DFT results

Crystal, Symmetry, Case, Method, Remark, Result, observed
YAgTe2, P-42_1m, -, r2SCAN+rVV10, -, volume 29 Å³ per atom, -
HfMnGe, Pnma, -, DFT-r2SCAN, -, width of the hyperbolic range of photon energy 0.00 eV; chroma C* 1; lightness L* 75; redness a* 1; yellowness b* 0.0; share of sunlight that a flat surface absorbs 48 %, -
CaCu4In, F-43m, (311) surface, DFT-r2SCAN, -, surface energy 1.2 J/m², -
K2HfO3, P6_3/mcm, -, DFT-r2SCAN, -, net moment 0.0 μB per atom, -
K5Na3Ta5Nb3O24(100) surface, P1, -, DFT-r2SCAN, may be polar, surface energy 1.2 J/m², -
BiMn2O6, P-31m, -, DFT-r2SCAN, -, energy of formation -1.7 eV per atom, -
LaF3(11-21) surface, P6_3/mmc, -, DFT-r2SCAN, -, surface energy 0.8 J/m², -
Fe3AlSi2, P-3m1, "double counting: fixed, bands: r2scan, kelvin: 600", "r2SCAN+DMFT at 600 K with a fixed double counting, paramagnetic, with an assumed rate for phonons", with mostly assumed scattering, paramagnet's Seebeck coefficient at 600 K by DMFT -45 μV/K, -
CoFeO(PO4), Pnma, -, Boltzmann equation in r2SCAN+U, without scattering by spins, ratio of the best direction's lattice thermal conductivity to the worst's at 300 K by the Boltzmann equation in r2SCAN+U 1.80; lattice thermal conductivity in its worst direction at 300 K by the Boltzmann equation in r2SCAN+U 2.80 W/(m K); mean lattice thermal conductivity in r2SCAN+U at 300 K 3.60 W/(m K), -
Y3NbO7, C2221, -, DFT-r2SCAN, -, volume 13 Å³ per atom, -
Y2CSe, R-3m, -, Boltzmann equation in r2SCAN, without scattering by electrons, ratio of the best direction's lattice thermal conductivity to the worst's at 300 K by the Boltzmann equation in r2SCAN 1.03; lattice thermal conductivity in its worst direction at 300 K by the Boltzmann equation in r2SCAN 9.49 W/(m K); mean lattice thermal conductivity in r2SCAN at 300 K 9.6 W/(m K), -
LaSnBO5, P3_1, -, Boltzmann equation in r2SCAN, -, "share of the lattice thermal conductivity that is tunnelling between modes at 300 K by the Boltzmann equation in r2SCAN 29.55 %; ratio of the best direction's lattice thermal conductivity to the worst's at 300 K by the Boltzmann equation in r2SCAN 1.82; lattice thermal conductivity in r2SCAN at 300 K in the worst direction 1.35 W/(m K); mean width of the phonons, as a share of their frequency, at 300 K by the Boltzmann equation in r2SCAN 3.01 %; mean lattice thermal conductivity at 300 K by the Boltzmann equation in r2SCAN 1.72 W/(m K)", -
Ta2BS, P63/mmc, -, DFT-r2SCAN, -, "resistivity times mean free path 13.1 10⁻¹⁶ Ω m²; resistivity times mean free path, along the best axis 11.4 10⁻¹⁶ Ω m²; resistivity times mean free path, along the worst axis 18.4 10⁻¹⁶ Ω m²; spin polarisation of the current, negative for the minority spin 0.00 %", -
HgGa4Sb4Te, Cm, -, r2SCAN+rVV10, -, volume 30 Å³ per atom, -
InZr3N2, P6_3/mmc, -, DFT-r2SCAN, -, resistivity at 300 K 90 μΩ cm, -
CaCu2Ga2, P4/nmm, -, DFT-r2SCAN, -, mean ε2 of the transitions between bands from 800 to 2500 nm 35.7; mean absorption of a small sphere in water from 700 to 1350 nm 3.7 μm² per μm³; mean absorption of a small sphere in water from 400 to 700 nm 28.4 μm² per μm³, -
Li4YAs2, R-3m, -, "r2SCAN, harmonic", -, "lowest optical phonon at Γ (negative if imaginary) by r2SCAN 113 cm⁻¹; highest phonon at Γ without the LO shift by r2SCAN 481 cm⁻¹; lowest phonon among the waves that double the cell (negative if imaginary) by r2SCAN 55 cm⁻¹; most imaginary phonon (negative, or 0 if there is none) by r2SCAN 0 cm⁻¹; top of the phonon spectrum by r2SCAN 490 cm⁻¹; mean phonon frequency by r2SCAN 258 cm⁻¹", -
HoScOs(001) surface, Pnma, -, DFT-r2SCAN, -, work function 3.2 eV, -
NaLiZnSe2, P3m1, -, DFT-r2SCAN, -, net moment 0.0 μB per atom, -
Ca2Ge7O16, P-4b2, -, DD-r2SCANH with spin-orbit coupling, -, excess of the least direct gap over the band gap by DD-r2SCANH 0.02 eV, -
GaAlSb2, P-4m2, -, Boltzmann equation in r2SCAN, -, "share of the lattice thermal conductivity that is tunnelling between modes at 300 K by the Boltzmann equation in r2SCAN 0.07 %; ratio of the best direction's lattice thermal conductivity to the worst's at 300 K by the Boltzmann equation in r2SCAN 1.12; lattice thermal conductivity in its worst direction at 300 K by the Boltzmann equation in r2SCAN 40.40 W/(m K); mean width of the phonons, as a share of their frequency, at 300 K by the Boltzmann equation in r2SCAN 0.41 %; mean lattice thermal conductivity in r2SCAN at 300 K 43.6 W/(m K)", -
Hf2(CN2)N2, P-3m1, -, BSE on r2SCAN, -, linear dichroism of the N K edge 5.44 Mb; depth of the N K edge's first peak under the conduction band by the Bethe-Salpeter equation 0.8 eV, -
Zr5AlSn2(301) surface, I4/mcm, -, DFT-PBEsol, -, surface energy 1.9 J/m², -
CTGS (Ca3Ga3TaSi2O14), -, carriers: holes, DFT-HSE06, -, "hole mass in HSE06, in the lightest direction 3.87 mₑ; hole mass in HSE06, in the heaviest direction 16 mₑ; assured density-of-states mass of the holes in HSE06 7.37 mₑ; complexity factor of the holes in HSE06 1.8; assured complexity factor of the holes in HSE06 1.4; least vertical distance from the holes' band to the next, near its edge, in HSE06 0.01 eV", -
rock-salt YS, Fm-3m, -, DFT-r2SCAN, -, energy of formation -2.3 eV per atom, -
Ti2Ta3Mo4, P-3m1, -, DFT-r2SCAN, -, density 11.46 g/cm³; energy above competing phases 45 meV/atom; cohesive energy 6.29 eV/atom; states at Fermi level 1.04 per eV per atom, -
SrHf(BO3)2, R-3, -, PBE0, -, energy of formation -3.1 eV per atom, -
YScO3, Pnma, -, DFT-r2SCAN, -, theoretical least direct gap 5.06 eV; theoretical band gap with spin-orbit coupling 5.06 eV, YScO3 (amorphous): band gap = 6.0 eV (film)
CrZrO4, C2/c, -, r2SCAN+U, -, volume 10 Å³ per atom, -
MgZnS2, Pna21, (110) surface, DFT-r2SCAN, -, surface energy 0.5 J/m², -
tetragonal SrSnO3, I4/mcm, -, DFT-HSE06, -, volume 13 Å³ per atom, SrSnO3 (Pnma): volume = 13.07 Å³/atom (diffraction)
HfMoZn4, F-43m, -, "HSE06, intrinsic part, bands filled at 300 K", -, spin Hall conductivity in HSE06 -83 ħ/e S/cm; spin Hall conductivity in HSE06 with the spin along its own flow 0 ħ/e S/cm, -